Simulation summary

When GeAs2 (Pbam) is calculated with r2SCAN+rVV10, the density is 5.13 g/cm³, the energy above competing phases is -22 meV/atom and the cohesive energy is 3.45 eV/atom.

When Be3Lu2Si3C6 (P31m, #157) is calculated with r2SCAN, the density is 5.84 g/cm³ and the cohesive energy is 5.92 eV/atom.

When SrNb2V2O11 (R-3m) is calculated with HSE06, the calculated band gap is 3.58 eV. Experiment gives SrNb2V2O11 (Cm) a band gap of 2.01 eV (powder, UV-vis diffuse reflectance).

We ran HSE06 on Sr2BN2Cl (Pnma, #62) and found that its calculated band gap is 3.95 eV.